DFT results

rhombohedral Mg4Cd3O7 (space group R-3m); DFT-r2SCAN; calculated band-gap energy: 1.33 eV
SnPtSe4, 2D sheet, cell parameters taken from SnPtS4; DFT-HSE06; calculated band-gap energy: 1.27 eV
monoclinic SnSi2O6 (space group C2), uniaxial strain ∥ [100]: +2%, transverse dimensions constant; DFT-PBE; calculated band-gap energy: 3.56 eV
hexagonal TaSi (space group P63/mmc), at 3 gigapascals; DFT-r2SCAN; calculated band-gap energy: 0.00 eV
InGa2N3 (space group R3), -2.4% biaxial strain in the (0001) plane; PBE0@PBE; calculated band-gap energy: 2.44 eV
VWN2 (space group P-6m2); rSCAN; calculated band-gap energy: 0.00 eV
rhombohedral VNbCSi (space group R3m), under biaxial strain of -0.5% in the (0001) plane; DFT (LDA); calculated band-gap energy: 0.00 eV
Cu2AgSn (space group Fm-3m), +2.25% biaxial strain in the (001) plane; WC; calculated band-gap energy: 0.00 eV
orthorhombic ScTaPt2Ga2 (space group Pmc21); DFT-r2SCAN; calculated band-gap energy: 0.00 eV
rhombohedral PbIn2ZrO6 (space group R32), at 3 gigapascals; HSE06@PBE; calculated band-gap energy: 3.30 eV
trigonal ordered Cd0.25Zn0.75S0.75Se0.25 (space group P3m1), under biaxial strain of +4.5% in the (0001) plane; WC; calculated band-gap energy: 1.21 eV
rhombohedral AlBi2FeO6 (space group R3), cell parameters taken from ScBi2FeO6; DFT-r2SCAN; calculated band-gap energy: 1.73 eV
moissanite-6H (silicon carbide), biaxially strained by +2% in the (10-10) plane, cell otherwise fixed; HSE06@PBE; calculated band-gap energy: 2.73 eV [experimental value: unstrained SiC (6H, P63mc): band gap 3.03 eV (300 K)]
rhombohedral In2SbBi (space group R3m); DFT-HSE06; calculated band-gap energy: 0.00 eV
cubic rubidium lead bromide (space group Pm-3m); PBE0@PBE; calculated band-gap energy: 2.94 eV
GeTiO4 (space group P-4m2); GW (G0W0 from PBE); calculated band-gap energy: 3.10 eV
cubic perovskite rubidium lead trichloride (space group Pm-3m), at 0.5 gigapascals; DFT-PBE; calculated band-gap energy: 2.11 eV
Au2GaAlO4 (space group P-3m1); DFT (LDA) (remark: doubtful: the gap is so narrow that the bands may be crossed or inverted); calculated band-gap energy: 0.13 eV
orthorhombic strontium zirconate (space group Imma), under biaxial strain of -2.4% in the (001) plane; DFT-PBEsol; calculated band-gap energy: 3.47 eV
hexagonal lanthanum chloride, under biaxial strain of -0.8% in the (0001) plane; DFT (LDA); calculated band-gap energy: 4.06 eV [experimental value: unstrained LaCl3 (P63/m): band gap 7.0 eV]
rhombohedral B2NP (space group R3m), under biaxial strain of +1% in the (0001) plane; B3LYP; calculated band-gap energy: 2.07 eV
orthorhombic BaPbZr2O6 (space group Pmm2), under biaxial strain of -1% in the (001) plane; HSE06@PBE; calculated band-gap energy: 5.00 eV
TaSiC2 (space group P3m1), +2.25% uniaxial strain along [0001], other dimensions held; DFT-PBE; calculated band-gap energy: 0.00 eV
cubic perovskite BaNbO3 (space group Pm-3m), under biaxial strain of -3% in the (001) plane; DFT-PBEsol; calculated band-gap energy: 0.00 eV